DFT results

According to r²SCAN, CuFeBi [P4/nmm] (+1.6% uniaxial strain along [001], other dimensions held) has a magnetic moment of 0.9 μB per atom.
According to revM11, rhombohedral Bi₂Se₃ [R-3m] (uniaxial [1-100] strain of -1.5%) has a calculated band gap of 5.4 eV. When unstrained Bi2Se3 (tetradymite, R-3m) is measured, the band gap is 0.27 eV (298 K).
According to optB88-vdW, 4H-ZnS (shear strain of +3.6% between the [0001] and [1-100] directions) has a hole mass (harmonic mean over directions) of 0.434 m_e, an energy relative to the unstrained cell of 2.038 meV/atom and a shear stress of 0.920 GPa. When unstrained ZnS (phase not stated) is measured, the hole mass is 0.59 m_e.
At the r2SCAN-L level, tetragonal Hf₃VCo₄ [P4/mmm] shows a density of states within about 0.2 eV of the Fermi level of 0.545 states/eV per atom, a spin polarisation near the Fermi level of 68.12 % and a largest spin moment on one atom of 1.210 μB.
At the GGA-PBEsol level, trigonal ordered InP₀.₅As₀.₅ [P3m1] shows a lowest optical phonon at the zone centre (negative if imaginary) of 36.85 cm⁻¹.
According to LDA, monoclinic HfH₂Te₂ [C2/m] has a density of states within about 0.2 eV of the Fermi level of 0.170 states/eV per atom.
According to PBEsol+U, tetragonal YOF [P4/nmm] has a volume of 11 Å³ per atom. In experiments on YOF (R-3m), the volume is 13.10 Å³/atom (diffraction).
At the HSE level, LuC2 [C2/m] shows a formation energy of -0.3 eV per atom. When LuC2 (I4/mmm) is measured, the formation enthalpy is -117 kJ/mol (298 K).